Computed values

DFT (PBEsol) run on HfCuBiS4 (space group Imma) (remark: without LO-TO splitting) finished: highest zone-center phonon frequency = 347 cm-1
SCAN+rVV10 run on In4SbP3 (space group Pm-3m), on the lattice of In4SbAs3 finished: calculated band gap = 0.00 eV
PET-MAD-S 1.6 (machine-learned potential) run on Ti5WC3N3 (space group P4mm) finished: shear modulus (Hill average) = 158.3 GPa, Young's modulus (Hill average) = 398.1 GPa, elastic constant C11 = 489.2 GPa, elastic constant C12 = 223.5 GPa, elastic constant C13 = 124.2 GPa, elastic constant C33 = 537.8 GPa
hybrid DFT (HSE06) run on Hf2ZrLiN (space group P4/mmm) finished: lowest optical phonon at the zone centre (negative if imaginary) = 115.9 cm⁻¹
DFT (r2SCAN) run on zinc-blende HgSe (space group F-43m), -1.5% uniaxial strain along [111], other dimensions held (remark: without LO-TO splitting) finished: highest zone-center phonon frequency = 120 cm-1; vs measured: unstrained HgSe (F-43m): highest zone-centre phonon = 132 cm⁻¹ (far-infrared reflectivity)
DD-RSH-CAM run on GaIn2P3 (space group P3m1), -2.25% (0001) biaxial strain finished: calculated smallest direct gap = 1.392 eV
HSE06+D3 run on NOClF4 (space group I4cm) finished: calculated smallest direct gap = 3.650 eV
DFT (r2SCAN) run on Al3Ag2Sr (space group P6/mmm), at the lattice parameters of SrPd2Al3 finished: mean distance to the nearest neighbour = 2.741 Å, mean distance from the Ag site to its 6 nearest neighbours = 2.645 Å
r²SCAN+D3(BJ) run on ordered Mg0.5Cd0.25Zn0.25Se (space group I-42m) finished: volume = 25.5 Å³/atom
DFT (r2SCAN) run on InAl3P4 (space group Pmm2), on the lattice of InAl3As4 finished: calculated band gap = 1.98 eV
MACE-MPA-0 (machine-learned potential) run on TaRh (space group Cmcm) finished: formation energy = -0.46 eV/atom
PET-OMat-S (machine-learned potential) run on HgMnSeTe (space group P3m1) (remark: not the ground state) finished: bulk modulus = 38 GPa
HSE03 run on CdSiF6 (space group R-3), at the lattice parameters of HgSiF6 finished: calculated smallest direct gap = 7.262 eV
DFT (PBEsol) run on ZnCu2I4 (space group I-42m), under uniaxial strain of +1% in the [100] direction (remark: without LO-TO splitting) finished: highest zone-center phonon frequency = 175 cm-1
hybrid DFT (HSE06) run on Sr2Y2O5 (space group C2/m) finished: calculated smallest direct gap = 4.908 eV
DFT (r2SCAN) run on rhombohedral LN (space group R3c), under uniaxial strain of +2.4% in the [0001] direction (remark: without LO-TO splitting) finished: highest zone-center phonon frequency = 883 cm-1; vs measured: unstrained LiNbO3 (R-3): highest zone-centre phonon = 738 cm⁻¹ (powder, Raman scattering)
SevenNet-0 (machine-learned potential) run on Mn5Si (space group R32) (remark: without LO-TO splitting) finished: highest zone-center phonon frequency = 267 cm-1
DFT (PBEsol) run on Ga2InBP4 (space group Pm) finished: lowest optical phonon at the zone centre (negative if imaginary) = 54.52 cm⁻¹
hybrid DFT (HSE06) run on ordered In0.25Ga0.75As0.5Sb0.5 (space group R3m) finished: volume = 27.3 Å³/atom
DFT (PBEsol) run on ZnLiSH (space group R-3m) finished: bulk modulus = 42 GPa
PET-OMat-S (machine-learned potential) run on ordered Ba0.5Ca0.5Zn0.5Mg0.5 (space group F-43m) finished: shear modulus (Hill average) = 10.94 GPa, Young's modulus (Hill average) = 27.72 GPa, elastic constant C11 = 30.30 GPa, elastic constant C12 = 14.61 GPa, elastic constant C44 = 13.67 GPa, Poisson's ratio (Hill average) = 0.267
DFT (r2SCAN) run on NiGaLa2O6 (space group R-3) finished: volume = 11.5 Å³/atom
DFT (PBEsol) run on ordered Sc2Hf0.5Ti0.5In3 (space group I4/mmm), +0.75% (001) biaxial strain (remark: without LO-TO splitting) finished: highest zone-center phonon frequency = 247 cm-1
DFT (PBEsol) run on TlKSeS (space group Ima2), under uniaxial strain of +2.25% in the [010] direction finished: calculated smallest direct gap = 1.255 eV